* Li3Ag (P63/mmc): DFT (PBEsol) mean density of states in a window of roughly ±0.4 eV centred on E<sub>F</sub> 0.369 states/eV per atom
* manganese titanate (MnTiO<sub>3</sub>) (R3c, rhombohedral), Mn-site Cr, 1 in every 8 substituted: DFT (PBEsol) total magnetic moment per cell 1 μ_B, maximum local spin moment 3.732 μ_B
* Rb<sub>7</sub>CsO<sub>4</sub> (P-43m, cubic): MACE-MPA-0 (machine-learned potential) highest zone-center phonon frequency of the computed cell 263.8 cm^-1, ΔE<sub>mix</sub> vs. Fm-3m Rb<sub>2</sub>O and Fm-3m Cs<sub>2</sub>O 7.922 meV atom⁻¹
* ZrGeSi (Fdd2), (010) surface, 11.4 Å film: DFT (PBEsol) E<sub>vac</sub> − E<sub>F</sub> 3.6 eV
* MnFePtNi (R3m): DFT (PBEsol) (remark: not the ground state) enthalpy of formation 0.1 eV/atom
* thallium gallium telluride (TlGaTe<sub>2</sub>) (I4/mcm, tetragonal): DFT (PBE) theoretical energy gap 0.5 eV; vs experiment: band gap 0.84 eV (thermal gap from electrical transport)
* FeCo5 (Cm): DFT (PBEsol) conventional-cell β 117.9 °
* In<sub>2</sub>CS (R3m, rhombohedral): PET-OMAD-S (machine-learned potential) volume 21 Å³ per atom
* Mg<sub>3</sub>HgS<sub>3</sub>Se (P3m1, trigonal), (11-20) surface plane, 10.3-Å-thick slab: WC CBM depth below vacuum 3.7 eV
* Al<sub>3</sub>Cu<sub>2</sub> (R-3m, rhombohedral), (10-11) surface plane, 9.8-Å-thick slab: DFT (PBEsol) (remark: doubtful) mean density of states in a window of roughly ±0.2 eV centred on E<sub>F</sub> 0.301 states/eV per atom
* ZnMgSe<sub>2</sub> (P4/mmm, tetragonal), (110) surface plane, 10.9-Å-thick slab: DFT (PBE) average nearest-neighbour interatomic distance 2.602 Å, film thickness (nucleus to nucleus) 8.537 Å, shortest nearest-neighbor distance 2.494 Å
* Bi<sub>3</sub>Sb (Cm, monoclinic), (010) surface plane, 9.1-Å-thick slab: DFT (PBEsol) (remark: doubtful: the gap is so narrow that the bands may be crossed or inverted) theoretical smallest valence-to-conduction band gap at the same k-point 0.354 eV
* Zn<sub>5</sub>MgO<sub>6</sub> (P31m, trigonal), (10-10) surface plane, 14.6-Å-thick slab: MACE-MPA-0+D3(BJ) (machine-learned potential) specific surface energy 1.3 J/m2
* Ga3Se2S (Cm), sheet, 2 layers: PBE+D3(BJ) cleavage energy E<sub>cl</sub> 0.3 J/m2
* CrV<sub>4</sub>Ta (F-43m, cubic), neutral antisite Cr on the vanadium sublattice, 24-atom cell, chemical potentials of the pure elements: DFT (PBE) ΔE<sub>f</sub> -0.1 eV
* cubic zirconium nitride, neutral vacant N site, Zr-rich limit, 32-atom supercell: PET-OMat-S (machine-learned potential) ΔE<sub>f</sub> -0.3 eV
* V2HfMoO8 (Cmmm), Nb substituting for V, 1 in 4: r2SCAN meta-GGA (remark: doubtful: it includes the strain energy of another functional's geometry) energy of substitution -0.8 eV
* In<sub>2</sub>Au (Fm-3m, cubic), (110) surface plane, 11.6-Å-thick slab: LDA (VWN) (remark: doubtful: it includes the strain energy of another functional's geometry) specific surface energy 0.8 J/m2
* CdPdO2 (Pmna): DFT (PBEsol) (remark: without LO-TO splitting) highest optical phonon frequency at Γ 597 cm^-1
* GaInNAs (R3m, rhombohedral), (11-20) surface plane, 3.8-Å-thick slab: PET-OMat-S (machine-learned potential) specific surface energy 0.4 J/m2
* Ti2PtPdSi2 (Pmn21): DFT (PBE) (remark: without LO-TO splitting) highest optical phonon frequency at Γ 415 cm^-1
* B<sub>2</sub>PSb (P3m1, trigonal), neutral native P interstitial, supercell of 36 atoms: DFT (PBE) (remark: doubtful: the moment doesn't fit the electron count, so bands are partly filled on this k-mesh) total magnetic moment per cell 0.852 μ_B, maximum local spin moment 0.180 μ_B
* Cu<sub>3</sub>Au (P-6m2, hexagonal): DFT (PBE) C33 209.7 GPa, C44 34.35 GPa
* W2Mo2SSe7 (Cm), V substituting for Mo (site 2 of 2), 12.5% V: r2SCAN+D3(BJ) (remark: doubtful) total magnetic moment per cell 0.200 μ_B, maximum local spin moment 0.090 μ_B
* Sc3InN4 (Cmmm): HSE06 hybrid DFT theoretical energy gap 1.8 eV
* Hf<sub>2</sub>PS<sub>2</sub>Cl (Pm, monoclinic), two-dimensional crystal, number of layers: 1: SevenNet-l3i5+D3(BJ) (machine-learned potential) enthalpy of formation -1.3 eV/atom
* WSTe (R3m), sheet, 1 layer: MACE-MPA-0+D3(BJ) (machine-learned potential) cleavage energy E<sub>cl</sub> 0.8 J/m2
* CuYAsP (P4/nmm, tetragonal), Y-site Hf, 1 in every 8 substituted: r2SCAN meta-GGA a-axis lattice constant 3.801 Å, c lattice constant 9.672 Å, average nearest-neighbor distance at the 12-coordinate dopant site 2.956 Å, per-atom volume change ΔV/V<sub>0</sub> -1.679 %
* C15 Laves phase Pd<sub>2</sub>Ba (Fd-3m, cubic), Pd-site Au, 1 in every 16 substituted: AM05 (remark: doubtful: it includes the strain energy of another functional's geometry) energy of substitution 0.1 eV
* gallium antimonide-I: DFT (PBE) a-axis lattice constant 6.216 Å, density ρ 5.297 g/cm3, average nearest-neighbour interatomic distance 2.691 Å, shortest nearest-neighbor distance 2.691 Å; vs experiment: a = 6.09 Å (cubic, single crystal), density 5.6137 g/cm³ (single crystal, 298 K)
* GaBi<sub>2</sub>ScO<sub>6</sub> (R3, rhombohedral), Bi-site Pb (site 1 of 2), 1 in every 8 substituted: DFT (PBE) total magnetic moment per cell 0.998 μ_B, maximum local spin moment 0.177 μ_B
* WMoRu6 (P-6m2): DFT (PBEsol) mean density of states in a window of roughly ±0.4 eV centred on E<sub>F</sub> 0.977 states/eV per atom